Simulation summary

Compound; Space group; Case; Theory; Remark; Result; measured
rhombohedral WMoC; R3m, No. 160; -; DFT (PBEsol); -; V/N 12 Å³/atom; -
trigonal YGaN₂; P3m1, No. 156; cell parameters taken from YAlN₂; DFT (LDA); -; computed smallest valence-to-conduction band gap at the same k-point 1.540 eV; -
tetragonal BeZnS₂; P4̄m2, No. 115; -; DFT (PBEsol); -; enthalpy of formation -0.9 eV atom⁻¹; -
tetragonal NbMoGe₄; P4/mmm, No. 123; -; DFT (r2SCAN); -; enthalpy of formation -0.2 eV atom⁻¹; -
tetragonal ordered CuBr₀.₅Cl₀.₅; P4̄m2, No. 115; -; GFN1-xTB (tight binding); -; ΔH_mix relative to CuBr (F4̄3m) and CuCl (F4̄3m) -4.045 meV/atom; -
CoTi3; P4/mmm; -; PET-OMat-S (machine-learned potential); -; bulk elastic modulus 128 GPa; -
trigonal TaNbSi; P3m1, No. 156; -; DFT (r2SCAN); -; "direction-averaged ρλ 14.27 10⁻¹⁶ Ω m²; resistivity–mean free path product in the basal plane 12.80 10⁻¹⁶ Ω m²; ρλ along the c-axis 18.54 10⁻¹⁶ Ω m²; polycrystalline Poisson's ratio ν (Hill average) 0.387; longitudinal sound velocity v_l (polycrystalline) 4.807 km/s; S-wave velocity of the polycrystalline material 2.068 km/s"; -
rhombohedral B₂AsSb; R3m, No. 160; -; rSCAN; -; computed smallest valence-to-conduction band gap at the same k-point 1.627 eV; -
CsCl-type SbIn; -; -; SevenNet-0 (machine-learned potential); without LO-TO splitting; highest Γ-point phonon frequency 50 cm-1; SbIn (F-43m): highest zone-centre phonon 184.8 cm⁻¹
tetragonal Hf₂Pd; I4/mmm, No. 139; biaxially strained by +0.5% in the (001) plane; DFT (r2SCAN); -; "resistivity–mean free path product in the basal plane 11.99 10⁻¹⁶ Ω m²; ρλ along the c-axis 12.84 10⁻¹⁶ Ω m²; energy relative to the unstrained structure 0.527 meV/atom; mean in-plane stress σ_∥ (positive = tensile) 0.950 GPa"; -
zinc blende GaAs; F4̄3m, No. 216; biaxially strained by -4.5% in the (111) plane; GFN1-xTB (tight binding); -; "energy relative to the unstrained structure 40.07 meV/atom; mean in-plane stress σ_∥ (positive = tensile) -6.465 GPa"; -
trigonal BaAlGeH; P3m1, No. 156; -; PET-OMAD-S (machine-learned potential); -; V/N 21 Å³/atom; volume 21.32 Å³/atom (300 K, diffraction)
2H-SiC; P6₃mc, No. 186; biaxially strained by +0.5% in the (101̄0) plane; GFN1-xTB (tight binding); -; V/N 11 Å³/atom; unstrained SiC (P63mc): volume 10.34 Å³/atom (diffraction)
hexagonal RuAu; P6̄m2, No. 187; -; DFT (LDA); without LO-TO splitting; highest Γ-point phonon frequency 218 cm-1; -
cubic ordered Cs₀.₇₅K₀.₂₅I; Pm3̄m, No. 221; -; PET-OMAD-S (machine-learned potential); -; "polycrystalline shear modulus in the Voigt-Reuss-Hill approximation 4.06 GPa; Young's modulus (Voigt–Reuss–Hill average) 10.63 GPa; highest Gamma-point phonon wavenumber of the calculated cell 69.00 cm-1; ΔH_mix relative to KI (Fm3̄m) and CsI (Fm3̄m) 15.85 meV/atom; polycrystalline Poisson's ratio ν (Hill average) 0.309; longitudinal sound velocity v_l (polycrystalline) 1.996 km/s"; -
hcp La; P6₃/mmc, No. 194; under 2 GPa pressure; DFT (PBEsol); -; computed energy band gap 0.0 eV; La (phase not stated) at ambient pressure: band gap 0 eV (a metal, no gap)
cubic YP; Fm3̄m, No. 225; -; DFT (PBEsol); without LO-TO splitting; highest Γ-point phonon frequency 256 cm-1; -
trigonal CaBe₂As₂; P3̄m1, No. 164; -; WC; -; directional harmonic mean hole mass ⟨1/m_h*⟩⁻¹ 0.215 m_e; -
famatinite-type In₀.₂₅Ga₀.₇₅P; -; -; HSE06@PBE; -; computed energy band gap 2.2 eV; -
trigonal NiRuAl; P3m1, No. 156; -; DFT (PBEsol); without LO-TO splitting; highest Γ-point phonon frequency 373 cm-1; -
VWN2; Imm2; -; DFT (PBEsol); -; "lowest zone-center optical phonon frequency (negative if imaginary) 246.5 cm-1; EPC constant λ 0.394; 300 K electron mean free path 6.849 nm"; -
rock salt AgBr; -; under 4 GPa pressure; PET-OMAD-S (machine-learned potential); -; "longitudinal sound velocity v_l (polycrystalline) 3.460 km/s; S-wave velocity of the polycrystalline material 1.164 km/s; θ_D from the mean sound velocity 142.0 K"; AgBr (Fm-3m) at ambient pressure: longitudinal speed of sound 3.06 km/s (low temperature, LA phonon velocity near zone centre), Debye temperature 140 K (calorimetric, Debye fit near T = 0.3 theta)
tetragonal TiWRuAg; P4mm, No. 99; -; r2SCAN+SOC; -; "electronic density of states near the Fermi level (within about 0.2 eV) 0.519 states/eV per atom; Fermi-surface average of v_F 3.486 10⁵ m/s"; -
tetragonal ordered Zn₀.₅Cd₀.₅Te; P4̄m2, No. 115; -; r2SCAN+D4; -; V/N 31 Å³/atom; -
rhombohedral ordered Sc₀.₅Al₀.₅N; R3̄m, No. 166; -; PET-OMAD-S (machine-learned potential); -; enthalpy of formation -1.7 eV atom⁻¹; -
tetragonal Na₂BrF; P4/mmm, No. 123; -; PET-OMAD-S (machine-learned potential); -; V/N 21 Å³/atom; -
rock salt SrSe; Fm3̄m, No. 225; -; GW (G₀W₀@PBE); -; computed energy band gap 3.5 eV; band gap 3.81 eV (NaCl type, single crystal, 2 K, indirect, X conduction band to Gamma valence band)
1T-PdTe₂; -; under 1 GPa pressure; DFT (PBEsol); without LO-TO splitting; highest Γ-point phonon frequency 187 cm-1; -
rhombohedral ordered In₀.₂₅Al₀.₇₅As; R3m, No. 160; -; PET-OMAD-S (machine-learned potential); -; "polycrystalline shear modulus in the Voigt-Reuss-Hill approximation 31.70 GPa; Young's modulus (Voigt–Reuss–Hill average) 81.52 GPa; second-order elastic constant C11 111.6 GPa; second-order elastic constant C12 42.49 GPa; second-order elastic constant C13 34.85 GPa; second-order elastic constant C33 123.2 GPa"; -
rhombohedral GaBAs₂; R3m, No. 160; -; DFT (r2SCAN); -; enthalpy of formation -0.1 eV atom⁻¹; -
cubic ordered Hf₀.₂₅Ti₀.₇₅N; Pm3̄m, No. 221; -; DFT (PBEsol); -; "longitudinal sound velocity v_l (polycrystalline) 8.315 km/s; S-wave velocity of the polycrystalline material 4.902 km/s; θ_D from the mean sound velocity 752.9 K"; -
tetragonal TiHfCN; P4/mmm, No. 123; -; DFT (PBEsol); -; bulk elastic modulus 272 GPa; -